Calculations on B1 NaBr ((001) plane strained biaxially by +1.2%) with r²SCAN+rVV10 (remark: doubtful; without LO-TO splitting) yield a highest zone-center phonon frequency of 154 cm⁻¹. When NaBr (Fm-3m) is measured, the highest zone-centre phonon is 135 cm⁻¹ (film, far-infrared transmission). With MACE-MPA-0 (machine-learned potential), we obtain for Fe5CoNi2B8 (space group Pm) (remark: without LO-TO splitting) a highest zone-center phonon frequency of 692 cm⁻¹. Calculations on Zr3Ti3CrN7 (space group Cm) with MACE-MPA-0 (machine-learned potential) yield a lowest optical phonon at the zone centre (negative if imaginary) of 121.1 cm⁻¹. Calculations on FeCoPdMn (space group Pmmm) with PET-OMat-S (machine-learned potential) yield a shear modulus (Hill average) of 58.74 GPa, a Young's modulus (Hill average) of 157.1 GPa, a Poisson's ratio (Hill average) of 0.337, a longitudinal speed of sound in a polycrystal of 5.276 km/s, a transverse speed of sound in a polycrystal of 2.617 km/s and an elastic Debye temperature of 368.5 K. Calculations on Cd4Te3Se (space group P-43m) ((111) plane strained biaxially by -3%) with PBE+D3(BJ) (remark: without LO-TO splitting) yield a highest zone-center phonon frequency of 183 cm⁻¹. Calculations on InGa3Se2S2 (space group P3m1) with PBE+D3(BJ) yield a lattice constant a of 3.747 Å, a lattice constant c of 15.91 Å, a density of 4.688 g/cm³, a mean distance to the nearest neighbour of 2.452 Å, a shortest distance from S to its first shell of neighbours of 2.392 Å and a longest distance from S to its first shell of neighbours of 2.505 Å. Calculations on ZrPCl (space group P3m1) with PET-OMAD-S+D3(BJ) (machine-learned potential) yield a volume of 21 Å³ per atom. Calculations on 1T-HfSe2 with rev-vdW-DF2 yield a volume of 25 Å³ per atom.